First-principles data

LuInSc2Tl4Se8 (#12) (at 2 GPa) was studied in PBEsol, where its atomic volume equals 24.9 Å³/atom.
cesium gold zinc selenide (CsAuZnSe2) (#67) was studied in r2SCAN+D4, where its directionally averaged hole effective mass (harmonic mean) equals 0.699 m0.
Within r2SCAN, the Mn-Co-Zn compound MnCoZn2 (#123) is found to have a net magnetic moment μ of 1.27 μB per atom.
manganese chromium boride (MnCrB8) (#10) was studied in SCAN+rVV10, where its electronic density of states near the Fermi level (within about 0.2 eV) equals 0.095 states/eV per atom, its degree of spin polarisation around E_F equals 13.15 % and its maximum spin magnetic moment on a single atom equals 0.781 Bohr magnetons.
Within LDA, CsB3S5 (#1) (-3% strain applied along the [100] axis) is found to have a theoretical minimum direct band gap of 2.345 eV.
titanium niobium carbide (TiNbC) (#160) was studied in PBEsol, where its electronic density of states near the Fermi level (within about 0.4 eV) equals 0.721 states/eV per atom.
the Fe-Sn-Pb compound FeSnPb (#46) (AFM, alternating (100) planes) was studied in HSE06, where its atomic volume equals 23.0 Å³/atom.
Within r2SCAN, iron zinc lead oxide (FeZnPb2O6) (#146) (using the FeZnSn2O6 cell parameters) is found to have a theoretical E_gap of 0.00 eV.
Experimentally, ZrO2 (P42/nmc) has a band gap of 5.8 eV (tetragonal). Within PBEsol, ZrO2 (P42/nmc) is found to have a theoretical E_gap of 3.98 eV.
Lu3RuGa2Zn3 (P-62m) was studied in PET-OMat-S (machine-learned potential), where its ΔE_f equals -0.44 eV/atom.
ordered PbCd0.5Zn0.5Se2 (#156) was studied in PBE0, where its theoretical E_gap equals 2.21 eV.
Within r2SCAN, the Zr-Pt compound ZrPt7 (#225) is found to have an electronic density of states near the Fermi level (within about 0.2 eV) of 0.962 states/eV per atom.
Within LDA, the Sr-Zn compound Sr4Zn (#139) (-1.2% biaxial strain parallel to (100)) is found to have an electronic density of states near the Fermi level (within about 0.2 eV) of 0.815 states/eV per atom, an E_strained − E_unstrained of 2.062 meV/atom and an average in-plane stress (tensile positive) of -0.696 GPa.
the Pd-Pt-Ni compound Pd3PtNi6 (#8) (Cm ordering, 36% unlike pairs) was studied in r2SCAN+rVV10, where its net magnetic moment μ equals 0.63 μB per atom.
Within PET-OMat-S (machine-learned potential), Rb3NbSe2Te2 (#42) (remark: without LO-TO splitting) is found to have a highest Γ-point phonon frequency of 312 cm-1.
Within PET-OMat-S (machine-learned potential), Cu3AsS3Se (Ama2) is found to have a K_0 of 70 GPa.
Mg3LaHf2 (P4/mmm) was studied in mBEEF, where its atomic volume equals 23.3 Å³/atom.
Ga4PBi3 (#215) was studied in r2SCAN, where its ΔE_f equals -0.07 eV/atom.
MnGeO4 (C2/m) was studied in r2SCAN+rVV10, where its volumetric mass density equals 5.006 g/cm^3, its mean nearest-neighbour (NN) spacing equals 1.901 angstrom, its a equals 10.24 angstrom, its length of lattice vector b equals 2.853 angstrom, its cell parameter along the c axis equals 4.961 angstrom and its ∠(a, c) of the conventional cell equals 118.8 deg.
Within r2SCAN, yttrium oxide (YO2) (#12) is found to have an onset of the high-absorption region (α ≥ 10/μm) of 5.082 eV, a power reflection coefficient at 589 nm of 11.44 %, a refractive index n (λ = 589 nm) of 2.022, an optical constant k at λ = 589 nm of 0.000, a refractive index n (λ = 193 nm) of 2.351 and an optical constant k at λ = 193 nm of 0.463.
Within PBEsol, cobalt rhodium selenide (CoRh2Se4) (#12) is found to have an atomic volume of 16.9 Å³/atom.
Within vdW-DF2, the Nb-Ru compound Nb7Ru (#229) (+3% strain applied along the [001] axis) is found to have an electronic density of states near the Fermi level (within about 0.2 eV) of 1.035 states/eV per atom.
Ta3Ru4Cu (Pmmm) (-1% uniaxial strain along [001]) was studied in PBEsol, where its electronic density of states near the Fermi level (within about 0.2 eV) equals 0.364 states/eV per atom, its E_strained − E_unstrained equals 0.959 meV/atom and its uniaxial stress (tension positive) equals -1.965 GPa.
ordered CdS0.25Te0.75 (#156) was studied in PET-OMat-S (machine-learned potential), where its K_0 equals 37 GPa.
Experimentally, KNi2S2 (I4/mmm) has a volume of 18.44 Å³/atom (diffraction). potassium nickel sulfide (KNi2S2) (#139) was studied in LDA, where its atomic volume equals 16.3 Å³/atom.
HfPo (#194) was studied in PET-MAD-S 1.6 (machine-learned potential), where its lowest q = 0 optical phonon frequency ν_opt (minus sign if imaginary) equals 73.64 cm-1.
Within vdW-DF2, strontium zinc oxide (SrZnO2) (#166) (-2% biaxial strain parallel to (10-10)) is found to have an electron effective mass m* of 0.50 m0.
titanium cobalt boride (TiCo2B4) (#71) was studied in r2SCAN, where its a equals 2.989 angstrom, its length of lattice vector b equals 3.071 angstrom, its cell parameter along the c axis equals 12.26 angstrom, its volumetric mass density equals 6.167 g/cm^3 and its mean nearest-neighbour (NN) spacing equals 1.916 angstrom.
Sr2HfRhO6 (Fm-3m) (at 10 GPa) was studied in LDA, where its theoretical E_gap equals 0.00 eV.
Cd2Pb3S3Se2 (#166) was studied in PBEsol, where its atomic volume equals 24.2 Å³/atom.
Within HSE06+D3(BJ), Pd4Te3SeCl8 (#8) is found to have a theoretical minimum direct band gap of 1.696 eV.
Cd2AlBiO6 (R3) was studied in r2SCAN0, where its theoretical minimum direct band gap equals 3.049 eV.